First-principles data

MgYGaO4 [I4mm] by PBEsol => mean electron effective mass 0.35 m_e
SnPbSi2Ge4 [I-4, no. 82], +1% biaxial strain in the (001) plane by HSE06 => computed band gap 0.35 eV
KNiP3O9 [R3, no. 146], -1.5% biaxial strain in the (11-20) plane by CHGNet 0.3.0 (machine-learned potential) => energy relative to the unstrained cell 1.171 meV/atom, mean in-plane stress, positive in tension -0.878 GPa
Ni3Pt [Fm-3m, no. 225] by revPBE => volume 12.5 Å³/atom
CrSSe [P3m1, no. 156], -4.5% biaxial strain in the (0001) plane by PBEsol => density of states within about 0.2 eV of the Fermi level 0.710 states/eV per atom, mean Fermi velocity 2.568 10⁵ m/s, spin polarisation near the Fermi level 74.57 %, largest spin moment on one atom 2.136 μB
B20 PtAl by PW91 => density of states within about 0.2 eV of the Fermi level 0.180 states/eV per atom
B2 MnRh, +1% biaxial strain in the (001) plane by revPBE => density of states within about 0.2 eV of the Fermi level 0.848 states/eV per atom, spin polarisation near the Fermi level 79.49 %, largest spin moment on one atom 3.472 μB, energy relative to the unstrained cell 1.967 meV/atom, mean in-plane stress, positive in tension 2.241 GPa; vs lab value: unstrained MnRh (tetragonal CuAu (L1_0) type, P4/mmm): ordered moment 2.3 μB (for Mn, 77 K, neutron diffraction)
GdGa3O6 [R3, no. 146] by PBE => mean electron effective mass 0.27 m_e
GaGeSbTe4 [I-4m2, no. 119] by SevenNet-0 (machine-learned potential) => formation energy -0.08 eV/atom
HfZr2SiO8 [Cm] by PBEsol => volume 12.7 Å³/atom
Mn3NiCu2Al6 [P2/m, no. 10], at 1.5 GPa by PBEsol => density of states within about 0.4 eV of the Fermi level 0.469 states/eV per atom, spin polarisation near the Fermi level -16.81 %, largest spin moment on one atom 2.094 μB
Ba2SiN2Cl2 [C2/m, no. 12], at 2 GPa by r²SCAN => shear modulus (Hill average) 11.21 GPa, Young's modulus (Hill average) 30.96 GPa
ordered W0.5Mo0.5S2 [P-6m2, no. 187] by rVV10 => formation energy -0.93 eV/atom
Ni4B3 [C2/c, no. 15] by PET-OMat-S (machine-learned potential) => volume 8.5 Å³/atom; vs lab value: volume 8.52 Å³/atom (diffraction)
Ir2CoAl3 [C2/m, no. 12], +1.2% uniaxial strain along [010] by PBE => computed band gap 0.00 eV
NbSi2C3 [P3m1, no. 156] by MACE-MPA-0 (machine-learned potential) (remark: without LO-TO splitting) => highest zone-center phonon frequency 784 cm-1
MnGeP3 [Pnma, no. 62] by PBE => net magnetic moment 0.00 μB/atom
Mg2SnPCl3 [P4/mmm, no. 123] by PBE => formation energy -1.04 eV/atom
PbFe2ZrO6 [R3, no. 146], +1% uniaxial strain along [0001] by PBE (remark: doubtful: the k-points may have missed a band edge, or a crossing of bands) => mean electron effective mass 7.89 m_e
ordered Ge1.5Si1.5N4 [Cc, no. 9], +1.5% biaxial strain in the (001) plane, other dimensions held by r²SCAN (remark: doubtful) => hole mass (harmonic mean over directions) 1.461 m_e
tetragonal caesium superoxide by r²SCAN => volume 23.1 Å³/atom; vs lab value: volume 24.55 Å³/atom (diffraction)
Sb2SeTe2, 2D slab, -0.5% biaxial strain in its plane by SevenNet-l3i5 (machine-learned potential) (remark: without LO-TO splitting) => highest zone-center phonon frequency 176 cm-1
Ti2HfO5 [Cm, no. 8], -1.2% biaxial strain in the (001) plane by r²SCAN => density of states within about 0.4 eV of the Fermi level 0.306 states/eV per atom, energy relative to the unstrained cell 3.952 meV/atom, mean in-plane stress, positive in tension -4.684 GPa
LiAuSb [P4/nmm, no. 129] by PBEsol => density of states at the Fermi level 0.465 states/eV per atom
GeSc4Te7 [P-3m1, no. 164] by rev-vdW-DF2 => mean electron effective mass 0.60 m_e
CaSrSn2O6 [P4/mmm, no. 123] by r²SCAN => computed band gap 1.92 eV
In4GaP4As [Imm2, no. 44] by MACE-MPA-0 (machine-learned potential) => shear modulus (Hill average) 28.31 GPa, Young's modulus (Hill average) 74.25 GPa, Poisson's ratio (Hill average) 0.312, Vickers hardness (empirical estimate) 4.274 GPa, longitudinal speed of sound in a polycrystal 4.721 km/s, transverse speed of sound in a polycrystal 2.470 km/s
L11 NiCu [R-3m] by PBE => mean Fermi velocity 3.416 10⁵ m/s, largest spin moment on one atom 0.168 μB
Ga5BAs6 [Cm, no. 8] by PBE => mean distance from the B site to its 4 nearest neighbours 2.159 Å
Mo3ReS8 [Imm2, no. 44], at 1 GPa by PBE+D3(BJ) => lattice constant a 3.124 Å, lattice constant b 23.81 Å, lattice constant c 5.433 Å, density 6.004 g/cm³, mean distance to the nearest neighbour 2.389 Å, shortest distance from Re to its first shell of neighbours 2.369 Å
AlIn3N2As2 [Pm, no. 6], -0.75% uniaxial strain along [100] by PBE+D3(BJ) => volume 19.2 Å³/atom
K2NiF4-type distrontium stannate [I4/mmm, no. 139], +1.5% biaxial strain in the (001) plane, other dimensions held by PBE => computed band gap 2.33 eV; vs lab value: unstrained Sr2SnO4 (Cmce): optical gap 4.6 eV (roughly, at an unstated temperature, by optical absorption)